Computed values

TiVW (space group P4/nmm, no. 129), (100) surface plane, 10.8 Å thin film / LDA / work function 4.1 eV
RbLiSe (space group P4/nmm, no. 129), neutral Hᵢ defect, 24-atom supercell, elemental reference states / PBEsol+D3(BJ) (remark: doubtful: it includes the strain energy of another functional's geometry) / formation energy 1.9 eV
Fe₃Pt₂Pd₂Ni₃ (space group P4mm, no. 99), Ag_Pt defect (next to 8 Ni and 4 Pt), 25% Ag substitution / r2SCAN / density of states within about 0.4 eV of the Fermi level 0.812 states/eV per atom / spin polarisation near the Fermi level -63.80 % / net spin moment of the cell 24.99 μB / largest spin moment on one atom 3.193 μB
Y₅Pd₄Ga (space group P4/mmm, no. 123) / PBEsol / density of states within about 0.4 eV of the Fermi level 0.615 states/eV per atom
TiMoS₄ (space group P6̄m2, no. 187), Hf_Ti defect, on 1 of 4 sublattice sites / rev-vdW-DF2 / density of states within about 0.4 eV of the Fermi level 0.265 states/eV per atom
Hf₂Zr₂Al₃ (space group Cmmm, no. 65), neutral V_Al defect, 28 atoms/cell / r2SCAN / density of states within about 0.4 eV of the Fermi level 0.590 states/eV per atom
InBi₂Se₄ (space group R3̄m, no. 166) / rVV10 / density of states within about 0.2 eV of the Fermi level 0.617 states/eV per atom
Lu₂Sn₂O₇ (space group Fd3̄m, no. 227), Cd_Lu defect, on 1 of 8 sublattice sites / PBEsol+D3 (remark: doubtful: the moment doesn't fit the electron count, so bands are partly filled on this k-mesh) / net spin moment of the cell 0.851 μB / largest spin moment on one atom 0.059 μB
InAlN2 (space group Pna21), (010) surface, 10.0 Å film / PBEsol / surface energy 1.9 J/m2
CaAu₂Si₂ (space group I4/mmm, no. 139), (100) surface plane, 12.9 Å thin film / HSE06 / work function 4.4 eV
2H-CdI₂, freestanding sheet, layer count 1 / r2SCAN+rVV10 / mean distance to the nearest neighbour 3.002 Å / height between the outermost atoms 3.456 Å / lattice constant a 4.251 Å
YTaN₂O (space group Pnma, no. 62) / HSE06 / computed band gap 2.1 eV; vs experiment: YTaN2O (alloy, Pnma): band gap = 2.1 eV (diffuse reflectance)
MgSn₄Se₅ (space group C2/m, no. 12) / SevenNet-l3i5 (machine-learned potential) / shear modulus (Hill average) 21.73 GPa / Young's modulus (Hill average) 56.43 GPa / highest zone-centre vibration of the computed cell 188.2 cm⁻¹ / Poisson's ratio (Hill average) 0.298 / longitudinal speed of sound in a polycrystal 3.685 km/s / transverse speed of sound in a polycrystal 1.976 km/s
Ta₂AuAl, (110) surface slab, ca. 8 Å thick, outermost aluminum exchanged for gallium / SG4 / computed band gap 0.0 eV
ZrTeS₄, neutral V_Te defect in a sheet, 36-atom supercell, elemental reference states / r2SCAN / formation energy 3.2 eV
Sc₂Zr₂O₇ (space group C2/m, no. 12), (010) surface plane, 13.3 Å thin film / HSE12 / electron affinity 2.2 eV
V₄Mo₅ (space group I4/mmm, no. 139), (110) surface plane, 6.5 Å thin film / r2SCAN / work function 4.7 eV
Ru2Al3 (space group I4/mmm), Cr substituting for Ru, 1 in 10 / r2SCAN / lattice constant a 3.073 Å / lattice constant c 14.41 Å / mean distance from the doped site to its 14 nearest neighbours 2.796 Å / change in volume per atom 0.674 %
Fe (space group Fm-3m), (001) surface, 10.2 Å film / r2SCAN (remark: doubtful) / net magnetic moment 2.7 μB/atom
Au₅Zn₂Ga₂, (001) surface slab, ~10 Å thick, indexed on the ordered crystal's axes, outermost Au replaced by Cu / BEEF-vdW / density of states within about 0.2 eV of the Fermi level 0.295 states/eV per atom
WPt (space group Amm2, no. 38), neutral Pt_W defect (next to 8 Pt and 4 W), 36 atoms/cell / r2SCAN+SOC / density of states within about 0.4 eV of the Fermi level 0.628 states/eV per atom
Rh2PdSb (space group I4/mmm), neutral Rh vacancy, 32-atom cell, from the pure elements / PBEsol / formation energy 0.3 eV
SrPd₂GaSi (space group P4/nmm, no. 129), neutral V_Si defect, 40 atoms/cell / r2SCAN / mean outward shift of the defect site's first shell of neighbours 0.281 Å / largest shift of a host atom 0.582 Å
CuAgZnSiS₄ (space group I4̄, no. 82) / HSE06 / lattice constant a 5.570 Å / lattice constant c 10.11 Å / density 4.161 g/cm³ / mean distance to the nearest neighbour 2.243 Å / mean distance from Cu to its 4 nearest neighbours 2.342 Å / mean distance from Ag to its 4 nearest neighbours 2.557 Å